| Crystal | Symmetry | Theory | Formation enthalpy [eV atom⁻¹] | experimental value |
|---|---|---|---|---|
| TlGeI2Cl | Cm, monoclinic | r²SCAN+rVV10 | -0.6 | - |
| LiBa2(BO3)F2 | Pmc21 | r2SCAN | -3.2 | - |
| Zn2(NH2)F3 | Cm, monoclinic | PBEsol | -1.5 | - |
| CaPd3In2 | P6mm, hexagonal | r2SCAN | -0.7 | - |
| MoCu4Be7 | P3m1, trigonal | r2SCAN | 0.0 | - |
| ordered PdIn0.8Ga0.2 | P4/mmm, tetragonal | r2SCAN | -0.6 | - |
| BaTiO2S | P4mm, tetragonal | r2SCAN | -2.8 | - |
| Li3PdSi | R3m, rhombohedral | r2SCAN | -0.5 | - |
| Sr2As | I4/mmm, tetragonal | PBEsol | -0.9 | - |
| YRu2As2 | I4/mmm, tetragonal | PBEsol | -0.7 | - |
| MgZn3Ti2O8 | P2221 | r2SCAN | -2.6 | - |
| TiO(OH)2 | Amm2, orthorhombic | r²SCAN+rVV10 | -2.2 | - |
| NaCu2NbS4 | Ama2, orthorhombic | r2SCAN | -0.9 | - |
| K7SbS6 | R3 | r2SCAN | -1.1 | - |
| Na2Ta2O5F2 | Cm, monoclinic | r2SCAN | -3.0 | - |
| Re2BeAlSi2 | P4mm, tetragonal | r2SCAN | -0.3 | - |
| TaMoB2 | Amm2, orthorhombic | r²SCANh | -0.7 | - |
| Sn2TeI2 | R-3m, rhombohedral | HSE06+D3 | -0.4 | - |
| LiYSe2 | P3m1, trigonal | r²SCAN+rVV10 | -1.9 | - |
| K3Lu(PO4)2 | P-3m1 | r2SCAN | -2.8 | - |
| AgNbCl6 | C2, monoclinic | r²SCAN+rVV10 | -1.3 | - |
| LuNi2In | Fm-3m, cubic | r2SCAN | -0.4 | - |
| AgCdVO4 | Cmcm, orthorhombic | r²SCAN+rVV10 | -1.8 | - |
| LT-LiCoO2 | - | r²SCAN+U | -1.7 | LiCoO2 (R-3m): formation enthalpy -679.6 kJ/mol (powder, 300 K) |